Computed values

We ran DFT (PBEsol) on AgCrZrS4 (P2/m, no. 10) and found that its volume is 20 Å³ per atom.

When TaPtSi2 (Pmn21) is calculated with DFT (PBE), the theoretical band gap is 0.0 eV.

When ordered In0.4Ga0.6P (R3m, no. 160) is calculated with GFN1-xTB (tight binding), the volume is 24 Å³ per atom.

We ran DFT (PBEsol) on CsTiBr3 (P63/mmc, no. 194) (+3% biaxial strain in the (0001) plane) and found that its lattice constant a is 7.922 Å, its lattice constant c is 5.773 Å, its density is 4.451 g/cm³, its mean distance to the nearest neighbour is 2.858 Å, its shortest distance from Br to its first shell of neighbours is 2.640 Å and its longest distance from Br to its first shell of neighbours is 2.640 Å. In the lab, unstrained CsTiBr3 (P63/mmc) shows a = 7.656, c = 6.357 Å (diffraction).

When PdMg2Zn (P4/mmm, no. 123) is calculated with MACE-MPA-0 (machine-learned potential), the volume is 17 Å³ per atom.

When CsBaClI2 (P4/mmm, no. 123) is calculated with MACE-MPA-0 (machine-learned potential), the formation energy is -2.0 eV per atom.

We ran DFT-LDA on Mg2CeCu9 (P63/mmc) (-2% biaxial strain in the (11-20) plane) and found that its density of states within about 0.4 eV of the Fermi level is 0.844 states/eV per atom, its energy relative to the unstrained cell is 7.675 meV/atom and its mean in-plane stress, positive in tension is -4.622 GPa.

We ran GFN1-xTB (tight binding) on ordered Ge0.5Si2.5N4 (R-3m, no. 166) (at 12 GPa) and found that its volume is 9 Å³ per atom.

When Cr3Si (Fm-3m, no. 225) (+1% biaxial strain in the (110) plane) is calculated with MS2 (remark: doubtful), the magnetic moment is 0.5 μB per atom.

We ran SCAN on YAlN2 (R-3m) and found that its hole mass (harmonic mean over directions) is 0.456 m_e.

We ran DFT (PBEsol) on ordered Cs0.5Rb0.5GaBr0.5Cl2.5 (Imm2, no. 44) and found that its formation energy is -1.4 eV per atom.

When double perovskite La2CrFeO6 (R-3, no. 148) is calculated with WC (remark: not the ground state), the magnetic moment is 0.8 μB per atom.

When Ru3Rh2 (C2/m) (+2.25% shear strain between [001] and [010]) is calculated with SevenNet-l3i5 (machine-learned potential), the energy relative to the unstrained cell is 1.521 meV/atom and the shear stress is 1.544 GPa.

When scrutinyite-type SnO2 is calculated with DFT (PBEsol) (remark: doubtful), the mean electronic relative permittivity is 4.783 and the long-wavelength refractive index (mean over directions) is 2.187. Measurements on SnO2 (rutile, P42/mnm) find an electronic permittivity of 4 (directional average). Measurements on SnO2 (tetragonal, P42/mnm) find a refractive index of 1.996 (at 589 nm).

When Al2NP (R3m, no. 160) is calculated with mBJ, the hole mass (harmonic mean over directions) is 0.419 m_e.

When BaPI (Cc) is calculated with DFT (PBE), the lowest optical phonon at the zone centre (negative if imaginary) is 33.44 cm⁻¹.

We ran DFT (PBE) on YAgOS (I-4m2, no. 119) (at 2 GPa) and found that its volume is 18 Å³ per atom.

When ordered In0.75Ga0.25Se0.75S0.25 (P3m1, no. 156) is calculated with MACE-MPA-0+D3(BJ) (machine-learned potential), the formation energy is -0.5 eV per atom.

We ran HSE06@PBE on zinc-blende CdS and found that its theoretical band gap is 1.9 eV. Experimentally, it has a band gap of 2.4 eV (sphalerite).

When Mn2NiTeO6 (P21/c, no. 14) is calculated with r2SCAN meta-GGA, the magnetic moment is 0.0 μB per atom.

We ran DFT (PBEsol) on NaTlSb2Te4 (C2/m, no. 12) and found that its electron effective mass is 0.14 electron masses.

We ran DFT (PBE) on MnCoNi4Al4 (P4mm, no. 99) (+3% biaxial strain in the (001) plane, other dimensions held) and found that its mean distance to the nearest neighbour is 2.541 Å, its shortest distance from Mn to its first shell of neighbours is 2.530 Å and its longest distance from Mn to its first shell of neighbours is 2.985 Å.

We ran PET-OMat-S (machine-learned potential) on Be2Mn (P63/mmc) and found that its volume is 8 Å³ per atom.

When a sheet of FeVS2Te2 is calculated with DFT (PBEsol), the density of states within about 0.2 eV of the Fermi level is 0.445 states/eV per atom, the spin polarisation near the Fermi level is -6.93 % and the largest spin moment on one atom is 0.416 μB.